Computed values

According to SevenNet-l3i5 (machine-learned potential), AgPt₆Zr [Cmmm, #65] (P4/mmm order) has a mean atomic volume of 16.4 Å³ per atom. According to PET-OMat-S (machine-learned potential), CdCu₄S₈Sn₂Zn [C2, #5] has a mean atomic volume of 21.0 Å³ per atom. According to SevenNet-0 (machine-learned potential), SrBi2O6 [P-31m] has a mean atomic volume of 16.6 Å³ per atom. As measured, SrBi2O6 (P-31m) has a volume of 15.77 Å³/atom (diffraction). According to r²SCAN, ilmenite cadmium metastannate (+2.4% uniaxial strain along [1-100]) has a mean atomic volume of 13.1 Å³ per atom. At the r²SCAN level, Al₃CuRh₄ [Pmmm, #47] (at 3 GPa) shows a mean atomic volume of 12.9 Å³ per atom. According to PET-OMat-S (machine-learned potential), MnSb₂Sc [P3̄m1, #164] has a mean atomic volume of 22.7 Å³ per atom. According to PBEsol+D3, C₂H₆N₁₀O₂ [P1̄, #2] has a mean atomic volume of 8.3 Å³ per atom. When it is measured, the volume is 8.73 Å³/atom (153 K, diffraction). At the r²SCAN level, HgMg₂SeTe₄Zn₂ [Cm, #8] (+1% biaxial strain in the (010) plane) shows a mean atomic volume of 30.9 Å³ per atom. At the PET-OMat-S (machine-learned potential) level, Ag₂NiSn₄ [C2/m, #12] shows a mean atomic volume of 22.0 Å³ per atom. At the r²SCAN level, CoPt4Fe3 [I4/mmm] (remark: not the ground state; doubtful: the cells may be in different spin or electronic states, so their differences needn't come from the stated change) shows a mean atomic volume of 13.8 Å³ per atom. According to PET-OMat-S+D3(BJ) (machine-learned potential), C₃H₆Cl₆Si₃ [P1̄, #2] has a mean atomic volume of 16.8 Å³ per atom. Experiment gives C3H6Cl6Si3 (P-1) a volume of 17.37 Å³/atom (293 K, diffraction). At the PET-OMat-S (machine-learned potential) level, Mn2Co3 [R-3m] shows a mean atomic volume of 11.8 Å³ per atom. According to LDA, Sc4Sb2AsP [P-3m1] has a mean atomic volume of 21.1 Å³ per atom. At the HSE06+D3(BJ) level, C₁₀H₄Br₂N₄S₄ [P2₁/c, #14] (at 2 GPa) shows a mean atomic volume of 13.3 Å³ per atom. Measurements on C10H4Br2N4S4 (P21/c) at ambient pressure find a volume of 15.41 Å³/atom (296 K, diffraction). According to EAM (force field), AlPdPt₂ [P4/mmm, #123] has a mean atomic volume of 14.9 Å³ per atom. According to r²SCAN, pyrochlore O₇V₂Y₂ (+1.5% biaxial strain in the (111) plane) has a mean atomic volume of 11.6 Å³ per atom. According to r²SCAN, V2Ti3Si4 [P21/c] (+0.75% biaxial strain in the (001) plane) has a mean atomic volume of 14.5 Å³ per atom. According to GGA-PBEsol, AuPt5 [C2/m] (at 16 GPa) has a mean atomic volume of 14.6 Å³ per atom. According to GGA-PBEsol, As₂Ba₃In₂P₂ [Cm, #8] (+1.5% biaxial strain in the (001) plane) (remark: doubtful: it relaxed to a cell whose proportions differ from the given one's by over 8%) has a mean atomic volume of 30.1 Å³ per atom. At the GGA-PBEsol level, GaAl5SbAs5 [Pmm2] shows a mean atomic volume of 23.9 Å³ per atom. According to HSE, Hg₃S₆Te₂Zn₅ [P3m1, #156] (-1% uniaxial strain along [0001]) has a mean atomic volume of 24.2 Å³ per atom. According to r²SCAN, Ga6PAs5 [Cm] (-2% biaxial strain in the (010) plane) has a mean atomic volume of 21.7 Å³ per atom. According to GGA-PBEsol, aluminium orthovanadate [Cmcm, #63] has a mean atomic volume of 10.8 Å³ per atom. At the r2SCAN+rVV10 level, ReS₈WZr₂ [Pmm2, #25] shows a mean atomic volume of 20.0 Å³ per atom. At the GGA-PBEsol level, Nb₂SnW₃ [Cmmm, #65] shows a mean atomic volume of 16.9 Å³ per atom. At the PET-MAD-S 1.6+D3(BJ) (machine-learned potential) level, LaY3Hf4O14 [R-3m] (-0.5% biaxial strain in the (0001) plane) shows a mean atomic volume of 13.1 Å³ per atom. At the MACE-MPA-0 (machine-learned potential) level, Hf₄N [Cmce, #64] (at 5 GPa) shows a mean atomic volume of 18.0 Å³ per atom. At the MS-B86bl level, TiAl3-type InPd₃ (-3% biaxial strain in the (001) plane) shows a mean atomic volume of 15.7 Å³ per atom. According to MS1, Cu₂NiTi [F4̄3m, #216] has a mean atomic volume of 12.2 Å³ per atom. At the r²SCAN level, Al₂AsGaP₂ [I4mm, #107] shows a mean atomic volume of 17.0 Å³ per atom. According to PET-MAD-S 1.6 (machine-learned potential), Cl₄K₂RbTl [P2/m, #10] has a mean atomic volume of 32.8 Å³ per atom. At the MS1 level, PbN3Cl [P21/m] shows a mean atomic volume of 17.7 Å³ per atom.